Calculated properties

DFT (r2SCAN) run on ZnSc4N3 [P63/mmc] finished: shear modulus = 75 GPa, Young's modulus = 191 GPa
Boltzmann equation in the hybrid HSE06, with Cd's mass set to 200.6 run on tetragonal AgCd₂AlS₄ [I4̄2m, No. 121], temperature: 300, grain: 20, mass of: Cd, mass: 200.6 finished: share of the lattice thermal conductivity that is tunnelling between modes at 300 K by the Boltzmann equation in HSE06, with one element's mass changed = 2.76 %, share of the heat-carrying phonons' scattering that is by four-phonon collisions at 300 K by the Boltzmann equation in HSE06, with one element's mass changed = 24.0 %, free path beyond which half of the heat is carried at 300 K by the Boltzmann equation in HSE06, with one element's mass changed = 111.5 nm, lattice thermal conductivity along a at 300 K by the Boltzmann equation in HSE06, with one element's mass changed = 3.03 W/(m K), lattice thermal conductivity along b at 300 K by the Boltzmann equation in HSE06, with one element's mass changed = 3.03 W/(m K), lattice thermal conductivity along c at 300 K by the Boltzmann equation in HSE06, with one element's mass changed = 2.76 W/(m K)
r2SCAN+rVV10 run on monoclinic Ba₂Ag₂Sn (021) [C2/c, No. 15] finished: surface energy = 0.73 J/m²
HSE06+D3 run on Sr3Sc2O5Br2 [I4/mmm] finished: calculated band gap = 5.86 eV
hybrid DFT (HSE06) run on monoclinic PbGeS₃ [P2₁/c, No. 14] finished: calculated least direct gap = 2.88 eV; vs experiment: band gap 2.57 eV (monoclinic)
DFT (r2SCAN) run on orthorhombic Hf₂Pd₃P₃ [Pnma, No. 62] finished: volume = 16.2 Å³ per atom
HSE06+D3 run on hexagonal magnesium hydroxide chloride [P6₃mc, No. 186] finished: calculated band gap = 6.03 eV
DFT (r2SCAN) run on orthorhombic Zr₃NiC [Cmcm, No. 63] finished: volume = 16.8 Å³ per atom
DFT (r2SCAN) run on orthorhombic Rb₂LaNb₂O₇ (100) [Cmcm, No. 63] finished: surface energy = 0.14 J/m²
r2SCAN with independent particles and HSE06's gap, at 589 nm run on tetragonal BaLa₂ZnO₅ [I4/mcm, No. 140] finished: birefringence at 589 nm, if that lies below the direct gap = 0.019, refractive index at 589 nm, if that lies below the direct gap = 2.07
r2SCAN+rVV10 run on orthorhombic ordered Mg₀.₇₅Zn₀.₂₅S [Pmn2₁, No. 31] finished: density = 2.55 g/cm³, energy above competing phases = 48 meV/atom, cohesive energy = 3.90 eV/atom
r2SCAN+rVV10 run on hexagonal BaZn₃Al₂ [P6/mmm, No. 191] finished: formation energy = -0.16 eV per atom
DFT (r2SCAN) run on monoclinic Hf₂CoAs [P2₁/m, No. 11] finished: formation energy = -0.76 eV per atom
a calculation of effective masses (r2SCAN on HSE06's structure, without spin-orbit coupling) run on rhombohedral YAlCO [R3̄m, No. 166] finished: distance from the electrons' edge to the other spin's = 0.00 eV, electrons' distance to the next band at their edge = 1.87 eV, holes' least distance to the next band, among the states near their edge = 0.00 eV, hole mass in the lightest direction = 0.42 mₑ, hole mass in the heaviest direction = 41.64 mₑ, distance from the holes' edge to the other spin's = 0.00 eV
hybrid DFT (HSE06) run on orthorhombic barium zinc oxysulfide [Cmcm, No. 63] finished: calculated band gap = 3.41 eV; vs experiment: band gap 3.9 eV (powder, diffuse reflectance)
AMSET without the carriers' screening of phonons (r2SCAN's bands fitted to HSE06's, with spin-orbit coupling) run on orthorhombic BaCaSn [Pnma, No. 62], temperature: 300, bands: hse06, carriers: electrons, doping: 19 finished: Seebeck coefficient with 10¹⁹ electrons per cm³ at 300 K by AMSET = -188 μV/K, peak power factor with electrons at 300 K by AMSET = 5.4 μW/(cm K²), peak power factor with electrons at 300 K by AMSET along the best axis = 11.2 μW/(cm K²), ratio of the best axis's peak power factor with electrons at 300 K by AMSET to the worst axis's at that doping = 5.1, peak figure of merit with electrons at 300 K for an assumed lattice = 0.14